Within HSE, HfTaGe (P4/nmm) is found to have an average volume per atom of 18 Å^3/atom.
CoN (F-43m) (-1.5% uniaxial strain along [110]) was studied in r²SCAN, where its average volume per atom equals 9 Å^3/atom.
Within EAM (force field), Ta3Pd2 (I4/mmm) is found to have an average volume per atom of 17 Å^3/atom.
MoHf$_{3}$CN$_{3}$ (Amm2, no. 38) was studied in HSE, where its average volume per atom equals 11 Å^3/atom.
Within GGA-PBEsol, AlNiRuHf (F$\bar{4}$3m, no. 216) is found to have an average volume per atom of 14 Å^3/atom.
SnGe7C2 (I-4m2) was studied in vdW-DF3-opt1, where its average volume per atom equals 19 Å^3/atom.
GaPGeS (P3m1, no. 156) was studied in DFT-LDA, where its average volume per atom equals 21 Å^3/atom.
W2IrRu (I4/mmm) was studied in GGA-PBEsol, where its average volume per atom equals 15 Å^3/atom.
MgCN$_{2}$ (R$\bar{3}$m, no. 166) (under 4 GPa) was studied in MACE-MPA-0 (machine-learned potential), where its average volume per atom equals 11 Å^3/atom.
In$_{3}$ZnLa$_{2}$ (Cm, no. 8) was studied in r²SCAN, where its average volume per atom equals 27 Å^3/atom.
Within PET-OMAD-S+D3(BJ) (machine-learned potential), Ba2Cu2Cd2S5 (C2/m) (+1% uniaxial strain along [001]) is found to have an average volume per atom of 21 Å^3/atom.
Within MACE-MPA-0 (machine-learned potential), Lu$_{2}$Ba$_{3}$O$_{7}$ (I4/mmm, no. 139) (+2% equibiaxial strain in (110)) is found to have an average volume per atom of 18 Å^3/atom.
Co$_{8}$Pd (I4/mmm, no. 139) was studied in GGA-PBEsol, where its average volume per atom equals 11 Å^3/atom.
VZrTa$_{3}$N$_{5}$ (P3m1, no. 156) was studied in HISS, where its average volume per atom equals 10 Å^3/atom.
Mo$_{2}$CaO$_{5}$ (P2$_{1}$/m, no. 11) (+1.5% equibiaxial strain in (100)) was studied in GGA-PBEsol (remark: doubtful: it relaxed to a cell whose proportions differ from the given one's by over 8%), where its average volume per atom equals 13 Å^3/atom.
Within r2SCAN+SOC, ordered Ge$_{0.5}$Si$_{3.5}$C (R3m, no. 160) (under 4 GPa) is found to have an average volume per atom of 16 Å^3/atom.
chalcopyrite BeGeN$_{2}$ was studied in rMS-RPBEl, where its average volume per atom equals 9 Å^3/atom.
Al$_{7}$P$_{2}$As$_{4}$Sb (R3m, no. 160) was studied in HSE, where its average volume per atom equals 23 Å^3/atom.
Within r²SCAN, Sn$_{2}$ZrO$_{6}$ (P$\bar{3}$1m, no. 162) is found to have an average volume per atom of 12 Å^3/atom.
Within PET-OMAD-S (machine-learned potential), Ta$_{2}$SrK$_{2}$O$_{7}$ (I4/mmm, no. 139) (under 12 GPa) is found to have an average volume per atom of 13 Å^3/atom. Experimentally, Ta2SrK2O7 (I4/mmm) at ambient pressure has a volume of 14.42 Å³/atom (diffraction).
Within HSE, TiV3C4 (Pmm2) is found to have an average volume per atom of 12 Å^3/atom.
Within vdW-DF-C09, RbLaS2 (No. 160) is found to have an average volume per atom of 30 Å^3/atom. As measured, RbLaS2 (R-3m) has a volume of 30.54 Å³/atom (293 K, diffraction).
Within r²SCAN, SiC (P4$_{2}$/mnm, no. 136) is found to have an average volume per atom of 11 Å^3/atom. Experiment gives SiC (R3m) a volume of 10.36 Å³/atom (diffraction).
Zn3CdS4 (P-43m) was studied in r2SCAN+D3(BJ)-ATM, where its average volume per atom equals 21 Å^3/atom.
Al$_{2}$La$_{2}$Sc (Cmmm, no. 65) was studied in vdW-DF-C09, where its average volume per atom equals 26 Å^3/atom.
AlMoNbTi (P4mm, no. 99) was studied in HSE, where its average volume per atom equals 16 Å^3/atom.
Within GGA-PBEsol, Sc$_{3}$Cu$_{3}$SiSe$_{8}$ (P$\bar{4}$, no. 81) is found to have an average volume per atom of 24 Å^3/atom.
Within r²SCAN, Sc2S3 (P21/m) is found to have an average volume per atom of 22 Å^3/atom.
CsO (Cmce) (+2.25% uniaxial strain along [010]) was studied in DFT-LDA, where its average volume per atom equals 24 Å^3/atom. Measurements on unstrained CsO (Immm) find a volume of 26.11 Å³/atom (diffraction).
In$_{2}$AgAu (Pm, no. 6) was studied in DFT-LDA, where its average volume per atom equals 20 Å^3/atom.
Within PET-OMat-S (machine-learned potential), TaPt (P4/nmm) is found to have an average volume per atom of 17 Å^3/atom.
Sr$_{2}$Ba$_{2}$AsSbBr$_{2}$ (P2/m, no. 10) was studied in r²SCAN, where its average volume per atom equals 38 Å^3/atom.